First-principles data

As measured, undoped Cu2CdSnSe4 (I-42m) has a band gap of 0.96 eV. Calculations on a titanium-on-tin substitution in stannite-type copper cadmium tin selenide (1 of 4 replaced) with HSE12s yield a calculated widest gap in the density of states around EF of 1.257 eV and a calculated ε(lowest unoccupied) − ε(highest occupied) of 1.257 eV.
Calculations on Ba substituting for La in RbK2LaBr6 in R3 (1 in 4) with r²SCAN yield a total magnetization of the cell of 1 Bohr magnetons and a highest spin moment of any atom of 0.214 Bohr magnetons.
Calculations on the (100) surface of CeNiSb2 in P4/nmm (13.0 Å film) with HSE yield a DOS near EF (about ±0.2 eV) of 0.575 states/eV per atom.
With r²SCAN, we obtain for the neutral zirconium vacancy (site 2 of 3) in C2TaZr in P3m1, No. 156 (simulation box of 36 atoms) an average outward displacement of the defect's nearest neighbors of 0.104 Å and a largest displacement magnitude among host-lattice atoms of 0.118 Å.
Calculations on a neutral As vacancy (3-fold site) in AlB3P2As2 in P3m1 (32-atom cell, from the pure elements) with r²SCAN yield a defect formation enthalpy ΔHf of 2.72 eV.
Calculations on a (11-20) slab of discandium carbide in P-3m1, No. 164 (11.5 Å slab) with HSEsol yield a work function of 3.04 eV.
Calculations on PtPd in P-6m2 with r²SCAN yield a DOS near EF (about ±0.2 eV) of 1.850 states/eV per atom and an average Fermi velocity of 3.041 10⁵ m/s.
With r²SCAN, we obtain for a film with its surfaces parallel to the (110) planes of BiCaCu (about 9 Å thick, with magnesium in place of the outermost calcium) a calculated band gap Eg of 0.24 eV.
Calculations on AuPt3Zn4 in P4/mmm, No. 123 with WC yield a calculated band gap Eg of 0.00 eV.
Calculations on LaNiO4Sr in Cmcm, No. 63 with PET-OMAD-S (machine-learned potential) yield an atomic volume of 12.8 Å^3/atom.
Calculations on neutral niobium on the silicon site (10-fold site) in NbSi6Ti2 in C222, No. 21 (simulation box of 36 atoms) with GGA-PBEsol yield a DOS near EF (about ±0.4 eV) of 0.388 states/eV per atom.
Calculations on RhSbS in P213 with HSE yield a formation energy from the elements of -0.80 eV/atom.
With PET-OMat-S (machine-learned potential), we obtain for AuInSc in P63/mmc, No. 194 (remark: without LO-TO splitting) a maximum zone-center phonon frequency (no LO-TO splitting) of 205 cm-1.
Calculations on a (110) slab of gallium orthotantalate in Pnc2, No. 30 (8.5 Å slab) with HSE yield a ⟨dNN⟩ of 1.854 Å, a slab thickness between the outermost nuclei of 9.305 Å and a shortest interatomic distance of 1.710 Å.
Calculations on a phosphorus-on-tellurium substitution (site 1 of 3) in ordered Ga0.5Al0.5Te0.375Se0.625 in P3m1, No. 156 (1 of 9 replaced) with HSE06+D3(BJ) (remark: doubtful: it includes the strain energy of another functional's geometry) yield a substitution energy of 1.15 eV.
Calculations on a rhenium-on-silicon substitution in ThSi2-type yttrium disilicide in I41/amd, No. 141 (1 of 20 replaced) with r²SCAN yield a DOS near EF (about ±0.4 eV) of 0.427 states/eV per atom.
With PET-MAD-S 1.6 (machine-learned potential), we obtain for Pb8Pd7 in P2/m, No. 10 a formation energy from the elements of -0.28 eV/atom.
With r²SCAN, we obtain for neutral aluminum on the cobalt site in AgAl3Co2 in P4/mmm, No. 123 (simulation box of 24 atoms) an average outward displacement of the defect's nearest neighbors of 0.108 Å and a largest displacement magnitude among host-lattice atoms of 0.150 Å.
Calculations on SrCa3SiGe in Pm with GGA-PBEsol yield a formation energy referenced to the Pmc21 phases of SrCa3Ge2 and SrCa3Si2 of 0.084 meV/atom.
With r²SCAN, we obtain for a germanium-on-gallium substitution (6-fold site) in Ga3K in F222, No. 22 (1 of 18 replaced) a calculated widest gap in the density of states around EF of 0.287 eV and a calculated ε(lowest unoccupied) − ε(highest occupied) of 0.000 eV.
Calculations on Ge2InPd7 in I4/mmm, No. 139 with PET-OMAD-S (machine-learned potential) yield an elastic stiffness coefficient c44 of 55.10 GPa, a VRH Poisson's ratio of 0.355, a polycrystalline longitudinal sound velocity of 4.627 km/s, a polycrystalline transverse sound velocity of 2.196 km/s and a θD from elastic constants of 292.9 K.
With GGA-PBEsol, we obtain for an iridium-on-ruthenium substitution (next to 6 Sc and 2 Sn) in Ru3Sc2Sn in P-3m1, No. 164 (1 of 18 replaced) a substitution energy of -0.86 eV.
With vdW-DF-cx, we obtain for a (110) slab of Cr3VW2 in P4/mmm, No. 123 (6.3 Å slab) a calculated band gap Eg of 0.00 eV.
With GGA-PBEsol, we obtain for Ba3Ni2O6 in I4/mmm, No. 139 (remark: without LO-TO splitting) a maximum zone-center phonon frequency (no LO-TO splitting) of 499 cm-1.
Calculations on a (100) slab of LaSeSn in P4/nmm, No. 129 (4.2 Å slab) with BEEF-vdW (remark: doubtful: it includes the strain energy of another functional's geometry) yield an E_surf of 0.56 J m-2.
Calculations on the (100) surface of Ba2MgF6 in I4/mmm (4.0 Å film) with WC (remark: doubtful: it includes the strain energy of another functional's geometry) yield an E_surf of 0.43 J m-2.
Calculations on a (100) slab of Fe3Mn2Ni2 in C2/m, No. 12 (4.9 Å slab) with r²SCAN (remark: not the ground state) yield a DOS near EF (about ±0.2 eV) of 1.031 states/eV per atom, a spin polarization around the Fermi energy of -52.10 % and a highest spin moment of any atom of 3.283 Bohr magnetons.
Calculations on a (10-11) slab of Ir4Rh in R-3m, No. 166 (4.7 Å slab) with r²SCAN+SOC (remark: doubtful: it includes the strain energy of another functional's geometry) yield an E_surf of 2.88 J m-2.
With HSE, we obtain for Ge substituting for Ga (5-fold site) in SrAu2Ga2 in Cmme (1 in 12) a DOS near EF (about ±0.4 eV) of 0.348 states/eV per atom.
With HSE, we obtain for a (001) slab of AuBaGa2 in Cmcm, No. 63 (10.8 Å slab) (remark: doubtful: it includes the strain energy of another functional's geometry) an E_surf of 0.72 J m-2.
With LDA, we obtain for MgRh5Y4 in P4/mmm, No. 123 a DOS near EF (about ±0.4 eV) of 0.449 states/eV per atom.
With r²SCAN, we obtain for the (101) surface of VSn2 in I4/mcm (4.1 Å film) a work function of 4.28 eV.